Calculated properties

MACE-MPA-0 (machine-learned potential) run on AlGaLa₂O₆ [P4/mmm] finished: softest optical mode frequency at q = 0 (negative if unstable) = 62.38 1/cm
rSCAN run on AsLiMn [P4/nmm] finished: largest single-site spin moment (m_max) = 4.073 μ_B; vs experiment: ordered moment 3.72 μB (tetragonal, antiferromagnetic, for Mn, 1.6 K, neutron powder diffraction)
PBE run on Ga₂InO₆Sc [P3̄m1] finished: bulk modulus B_0 = 173 GPa
PET-OMat-S (machine-learned potential) run on CaCdPt₂ [Fm3̄m] (remark: doubtful: the cell is unstable against strain in DFT) finished: elastic stiffness constant C11 = 51.68 GPa, elastic stiffness constant C12 = 118.8 GPa, elastic stiffness constant C44 = 48.42 GPa
SevenNet-0 (machine-learned potential) run on KLiO₆Ta₂ [R32] finished: formation energy = -2.66 eV atom⁻¹
PBE+D3 run on InAlCO [P3m1] finished: calculated energy gap = 0.00 eV
MACE-MPA-0 (machine-learned potential) run on CMoNb [P4/nmm] finished: formation energy = -0.41 eV atom⁻¹
rSCAN run on Ga2O2Se [I4/mmm] finished: density of states within about 0.2 eV of the Fermi energy = 0.166 states/eV per atom
PBEsol run on Ca3CSe [Pm-3m], on the lattice of Ca3CTe finished: avg. NN distance r_NN = 2.685 Å, ⟨d_NN⟩ (Se site, 12-fold coordination) = 3.507 Å
HSE06 run on BiSc₅Se₂Te₇, 2D form finished: calculated minimum direct band gap = 1.522 eV
PBE run on o-HfO₂ [Pca2₁], +2% uniaxial strain along [100] finished: directionally averaged hole effective mass (harmonic mean) = 2.071 m0, energy relative to the unstrained structure = 3.565 meV/atom, tension-positive uniaxial stress = 5.088 GPa
PBEsol run on CGa₂S [P3m1] finished: total (electronic + ionic) dielectric constant = 12.7
PBE run on La₃O₁₀Re₂ [C2/m], -2.25% biaxial strain in the (001) plane finished: distance from oxygen to the furthest atom in its first coordination sphere = 2.049 Å, (001) out-of-plane strain = 3.062 %
rev-vdW-DF2 run on GeSb₂Te₄, 2D form (remark: doubtful) finished: conduction band minimum below the vacuum level = 4.93 eV
PBEsol run on Co₄Ir [I4/mmm] finished: volume per atom = 11.2 A^3/atom
PBE run on InSbTe₄ [Cmmm] finished: density of states within about 0.2 eV of the Fermi energy = 1.107 states/eV per atom
PET-OMat-S+D3(BJ) (machine-learned potential) run on AuCsTe [Pmma], -3.6% biaxial strain in the (001) plane finished: energy relative to the unstrained structure = 5.144 meV/atom, half-trace of the in-plane stress tensor (compression negative) = -0.633 GPa
PBE run on Si₃Sn [Fmm2] (remark: doubtful: the gap is so narrow that the bands may be crossed or inverted) finished: calculated minimum direct band gap = 0.305 eV
PBEsol0 run on MgNi₂O₃ [P3̄m1], -3% biaxial strain in the (0001) plane finished: total magnetic moment per atom = 0.67 Bohr magnetons per atom
PBE run on As₂Ga₃P [P3m1] (remark: without LO-TO splitting) finished: highest-frequency Γ mode without LO–TO splitting = 342 1/cm
PBE0@PBE run on GeIn₂O₇Si [C2/m], C2/m order with 100% unlike pairs finished: calculated energy gap = 4.97 eV
MACE-MPA-0+D3(BJ) (machine-learned potential) run on GaLu₃O₆ [R3] finished: volume per atom = 12.4 A^3/atom
r²SCAN run on rock-salt NZr finished: volume per atom = 12.1 A^3/atom; vs experiment: volume 11.99 Å³/atom (diffraction)
AM05 run on InAl4P5 [R3m] (remark: doubtful: it includes the strain energy of another functional's geometry) finished: formation energy = -0.44 eV atom⁻¹
optB88-vdW run on GeHf₃O₈ [P4̄3m] finished: calculated minimum direct band gap = 4.371 eV
CHGNet 0.3.0 (machine-learned potential) run on Hg₂SSeTe₂Zn₂ [P3m1], +1.5% uniaxial strain along [0001] finished: energy relative to the unstrained structure = 0.610 meV/atom, tension-positive uniaxial stress = 0.497 GPa
GLLB-SC run on AlSb [F4̄3m] finished: calculated minimum direct band gap = 2.645 eV; vs experiment: smallest direct gap 2.3 eV
PBE run on AgCoZn₂ [P4/mmm], +1% biaxial strain in the (001) plane, other dimensions held finished: calculated energy gap = 0.00 eV
HSE06@PBE run on Al4TeSe2S [P3m1] finished: calculated minimum direct band gap = 1.960 eV
r²SCAN+rVV10 run on GeHf₂O₈Sn [Immm] finished: calculated energy gap = 2.71 eV
HSE06@PBE run on La₃NbO₇ [Cmcm], -1.2% uniaxial strain along [100] finished: calculated minimum direct band gap = 4.872 eV
HSE06@PBE run on Sb₄Se₃Te₃, 2D form, +0.75% uniaxial strain along a shortest lattice vector finished: ionization potential = 5.43 eV